Simulation summary

When tetragonal Co2 Pd1 Ti1 [P4mm, no. 99] is calculated with PBE, the density of states within about 0.2 eV of the Fermi energy is 1.119 states/eV per atom, the mean magnitude of the group velocity on the Fermi surface is 2.128 10⁵ m/s, the spin polarisation near the Fermi level is -24.00 % and the maximum atom-resolved spin moment is 1.892 μ_B.
When orthorhombic Au1 Pd1 Sn8 [C222, no. 21] (-0.8% uniaxial strain along [010]) is calculated with PBEsol, the density of states within about 0.2 eV of the Fermi energy is 0.379 states/eV per atom, the energy difference ΔE with respect to the unstrained lattice is 0.325 meV atom⁻¹ and the uniaxial stress (+ tensile, − compressive) is -0.532 GPa.
We ran PBE on CsCl-type FeAl (-2% biaxial strain in the (001) plane) and found that its density of states within about 0.2 eV of the Fermi energy is 1.105 states/eV per atom, its mean magnitude of the group velocity on the Fermi surface is 3.014 10⁵ m/s, its spin polarisation near the Fermi level is -77.38 %, its maximum atom-resolved spin moment is 0.743 μ_B, its energy difference ΔE with respect to the unstrained lattice is 7.324 meV atom⁻¹ and its ⟨σ$_{∥}$⟩ (tension positive) is -4.862 GPa. Experiment gives unstrained FeAl (Pm-3m) an ordered moment of 0 μB (for Fe).
When trigonal Ag2 Li1 [P-3m1, no. 164] is calculated with r²SCAN, the density of states within about 0.2 eV of the Fermi energy is 0.274 states/eV per atom and the mean magnitude of the group velocity on the Fermi surface is 11.77 10⁵ m/s.
We ran LAK on monoclinic C1 N3 Nb2 Ta2 [Cm, no. 8] and found that its density of states within about 0.2 eV of the Fermi energy is 0.292 states/eV per atom.
When hexagonal As1 Cl2 K1 Sn1 [P-6m2, no. 187] is calculated with PBE, the density of states within about 0.2 eV of the Fermi energy is 0.892 states/eV per atom.
When trigonal Co1 Ta1 Ti1 [P3m1, no. 156] is calculated with RPBE, the density of states within about 0.2 eV of the Fermi energy is 1.434 states/eV per atom, the mean magnitude of the group velocity on the Fermi surface is 1.999 10⁵ m/s, the spin polarisation near the Fermi level is 23.64 % and the maximum atom-resolved spin moment is 0.664 μ_B.
When orthorhombic Co1 Ni1 Sn2 [Pmm2, no. 25] (+2.4% uniaxial strain along [100]) is calculated with rVV10, the density of states within about 0.2 eV of the Fermi energy is 0.646 states/eV per atom, the mean magnitude of the group velocity on the Fermi surface is 2.795 10⁵ m/s, the spin polarisation near the Fermi level is -52.10 % and the maximum atom-resolved spin moment is 0.396 μ_B.
When tetragonal In1 Li2 Pb1 [P4/mmm, no. 123] is calculated with PBE+D3 (remark: doubtful: the k-mesh, or the interpolation on it, may be too coarse), the density of states within about 0.2 eV of the Fermi energy is 0.304 states/eV per atom and the mean magnitude of the group velocity on the Fermi surface is 9.433 10⁵ m/s.
We ran PW91 on hexagonal N2 Nb1 Zr1 [P-6m2, no. 187] and found that its density of states within about 0.2 eV of the Fermi energy is 0.395 states/eV per atom and its mean magnitude of the group velocity on the Fermi surface is 4.156 10⁵ m/s.
We ran revPBE on hexagonal Ca1 Si1 [P6$_{3}$/mmc, no. 194] and found that its density of states within about 0.2 eV of the Fermi energy is 0.355 states/eV per atom and its mean magnitude of the group velocity on the Fermi surface is 9.249 10⁵ m/s.
We ran AM05 on tetragonal Be [P4$_{2}$/mnm, no. 136] and found that its density of states within about 0.2 eV of the Fermi energy is 0.079 states/eV per atom.